DFT results

Task: estimate the LDA result for cubic Cd3ZnO4 (space group P-43m, #215) (ε_biax = +1% in the (110) plane) (remark: without LO-TO splitting).
Answer: highest-frequency Γ mode without LO–TO splitting 512 1/cm

Task: estimate the HSE result for rhombohedral Zn2STe (space group R3m, #160) (ε_biax = +2% in the (10-10) plane).
Answer: computed band-gap energy 1.1 eV
As measured, unstrained ZnS0.5Te0.5 (alloy) has a band gap of 2.36 eV.

Task: estimate the LDA+SOC result for MgSc2GeO6 (space group P-3m1) (-0.8% biaxial strain in the (0001) plane).
Answer: lowest ω_opt(Γ) (< 0 if imaginary) 42.74 1/cm

Task: estimate the HSE result for Au2Ag2Al (space group I4/mmm).
Answer: computed band-gap energy 0.0 eV

Task: estimate the r2SCAN+D3(BJ) result for orthorhombic Na2ZnCl4 (space group Cmmm, #65).
Answer: lowest ω_opt(Γ) (< 0 if imaginary) 77.10 1/cm, average ε∞ 2.642 and directionally averaged long-wavelength refractive index 1.625

Task: estimate the r²SCAN result for rhombohedral KNaF2 (space group R-3m, #166).
Answer: computed minimum vertical band gap 4.379 eV

Task: estimate the HSE result for monoclinic PbSnSSe (space group P2/m, #10).
Answer: volume 27 Å^3/atom

Q: What does HSE give for Ga2Al2N3P (space group Cmm2)?
A: The computed minimum vertical band gap is 0.869 eV.

Q: What does r²SCAN give for tetragonal TaVRu2 (space group P4/mmm, #123) (lattice parameters set to ZrVRu2 values)?
A: The computed band-gap energy is 0.0 eV.

Task: estimate the HISS+SOC result for SrCaAlTaO6 (space group F-43m) (remark: doubtful: it includes the strain energy of another functional's geometry).
Answer: Sr2AlTaO6–Ca2AlTaO6 mixing energy (Fm-3m endmembers as reference) 2.960 meV atom⁻¹

Task: estimate the GGA-PBEsol result for CoIrSi4 (space group R-3m).
Answer: bulk elastic modulus 187 GPa

Task: estimate the rVV10 result for PtSnSeS2 (space group C2/m).
Answer: lowest ω_opt(Γ) (< 0 if imaginary) 26.08 1/cm

Task: estimate the LDA result for InN (space group F-43m) (+1.2% uniaxial strain along [111]).
Answer: volume 15 Å^3/atom
In the lab, unstrained InN (P63mc) shows a volume of 15.39 Å³/atom (diffraction).

Task: estimate the GGA-PBEsol result for monoclinic Sc8Se7S5 (space group C2, #5).
Answer: max. Γ phonon freq. (computed cell) 325.9 1/cm, Sc2S3–Sc2Se3 mixing energy (Fddd endmembers as reference) 6.411 meV atom⁻¹ and mh* (harmonic average over directions) 0.337 m_e

Task: estimate the SevenNet-l3i5 (machine-learned potential) result for hexagonal MoN (space group P-62m, #189).
Answer: volume 11 Å^3/atom
In the lab, MoN (P63mc) shows a volume of 10.01 Å³/atom (diffraction).

Q: What does LDA give for rhombohedral HgAlSbTe (space group R3m, #160)?
A: The mh* (harmonic average over directions) is 0.091 m_e.

Task: estimate the PET-OMat-S (machine-learned potential) result for monoclinic Zr5ScC3 (space group Cm, #8).
Answer: formation energy per atom -0.6 eV per atom

Task: estimate the SCAN+rVV10 result for α-AuO2F6 (1 GPa).
Answer: net magnetic moment μ 0.1 μ_B/atom

Task: estimate the r²SCAN result for monoclinic Zr2CoNi (space group P21/m, #11) (4 GPa).
Answer: density of states N(E) averaged over approximately EF ± 0.2 eV 0.788 states/eV per atom

Task: estimate the GGA-PBEsol result for monoclinic Ag5Sn (space group C2, #5).
Answer: density of states N(E) averaged over approximately EF ± 0.2 eV 0.273 states/eV per atom, GH 27.86 GPa, E_Hill 76.97 GPa, direction-averaged Drude plasma frequency 6.315 eV, product of resistivity and electron mean free path, averaged over directions 12.51 10⁻¹⁶ Ω m² and νH 0.381

Task: estimate the LDA result for cubic perovskite BaNbO3.
Answer: density of states N(E) averaged over approximately EF ± 0.2 eV 0.232 states/eV per atom

Q: What does MACE-MPA-0 (machine-learned potential) give for Na2H2ClF3 (space group Pm) (+1.5% biaxial strain in the (001) plane)?
A: The volume is 16 Å^3/atom.

Q: What does PET-OMat-S (machine-learned potential) give for cubic YAuAgMg (space group F-43m, #216)?
A: The formation energy per atom is -0.6 eV per atom.

Task: estimate the BLYP result for rhombohedral Nb2Mn3Sn (space group R-3m, #166).
Answer: volume 16 Å^3/atom